First-principles data

orthorhombic diantimony triselenide (space group Pnma)
functional: r2SCAN+rVV10
volume: 27.8 Å³/atom
expt.: volume = 27.09 Å³/atom (diffraction)

Li4RhO4 (space group I4/m)
functional: SevenNet-l3i5 (machine-learned potential)
shear modulus (Hill average): 22.67 GPa
Young's modulus (Hill average): 59.85 GPa
elastic constant C11: 72.52 GPa
elastic constant C12: 33.77 GPa
elastic constant C13: 52.68 GPa
elastic constant C33: 97.30 GPa

C20H16Br2 (space group P-1), -0.8% biaxial strain in the (001) plane
functional: r2SCAN+rVV10
volume: 10.1 Å³/atom
expt.: unstrained C20H16Br2 (P-1): volume = 10.60 Å³/atom (133 K, diffraction)

ZrTeFI (space group Pm)
functional: HSE06+D3
energy relative to the R3m order with 40% unlike pairs: 13.58 meV/atom

ScZrRuIn (space group P4mm)
functional: BEEF-vdW
remark: without LO-TO splitting
highest zone-center phonon frequency: 253 cm-1

TiNb4 (space group C2/m), uniaxial strain ∥ [100]: -1.6%
functional: r2SCAN
longest distance from Ti to its first shell of neighbours: 3.261 Å
mean transverse strain: 0.591 %

MnAg2 (space group C2/m)
functional: r2SCAN
volume: 16.8 Å³/atom

LiICl2 (space group P6_3/mmc)
functional: WC
onset of strong absorption (10 per μm): 3.244 eV
reflectance at 589 nm: 16.11 %
refractive index at 589 nm: 2.339
extinction coefficient at 589 nm: 0.057
refractive index at 193 nm: 1.682
extinction coefficient at 193 nm: 0.104

GeBi2Te4 (space group R-3m)
functional: rVV10
volume: 33.9 Å³/atom
expt.: volume = 29.61 Å³/atom (diffraction)

Ti4Co3IrP4 (space group P-43m)
functional: evGW0@r2SCAN
onset of strong absorption (10 per μm): 2.553 eV
reflectance at 589 nm: 43.05 %
refractive index at 589 nm: 4.817
extinction coefficient at 589 nm: 0.010
refractive index at 193 nm: 1.822
extinction coefficient at 193 nm: 2.038

HfAlCN (space group P3m1)
functional: OFR2
remark: doubtful: it includes the strain energy of another functional's geometry
formation energy: -0.61 eV/atom

hcp Ar (space group P63/mmc), at 4 GPa
functional: LDA
hole mass (harmonic mean over directions): 1.448 m_e

Ti2V3N5 (space group P-6m2)
functional: r2SCAN
density of states within about 0.2 eV of the Fermi level: 0.231 states/eV per atom
spin polarisation near the Fermi level: -59.33 %
largest spin moment on one atom: 0.642 μB

TaNb2MoS8 (space group Pmm2), uniaxial strain ∥ [100]: +1%
functional: HSE06+D3(BJ)
calculated band gap: 0.00 eV

ordered CdSnP0.5Sb1.5 (space group C2), biaxial ε∥ = -1.2%, (001) plane
functional: PBEsol
energy relative to the unstrained cell: 2.209 meV/atom
mean in-plane stress, positive in tension: -0.881 GPa

Ti4C5 (space group I4/m)
functional: PET-OMAD-S (machine-learned potential)
formation energy: -0.06 eV/atom

Ag2FeCuSb2O8 (space group P-4)
functional: r2SCAN
bulk modulus: 57 GPa

Hf6NiGa2 (space group P-62m)
functional: r2SCAN
formation energy: -0.43 eV/atom

CoAg4Al3 (space group R3m), FM
functional: r2SCAN
formation energy: -0.05 eV/atom

La2NOCl (space group P3m1)
functional: r2SCAN
bulk modulus: 71 GPa

Sc3GaSe3S3 (space group R3)
functional: MACE-MPA-0 (machine-learned potential)
volume: 22.2 Å³/atom

HfAuAg4 (space group F-43m), fixed HfAuCu4 cell
functional: HSE06
calculated band gap: 0.00 eV

CoPt4Ni3Si4 (space group Pm), -3% biaxial strain in the (001) plane
functional: r2SCAN
lattice constant a: 5.705 Å
lattice constant b: 3.566 Å
lattice constant c: 7.288 Å
density: 12.63 g/cm³
mean distance to the nearest neighbour: 2.317 Å
shortest distance from Ni to its first shell of neighbours: 2.224 Å

Mn3PtPdNi7 (space group Pmmm)
functional: SevenNet-l3i5 (machine-learned potential)
bulk modulus: 181 GPa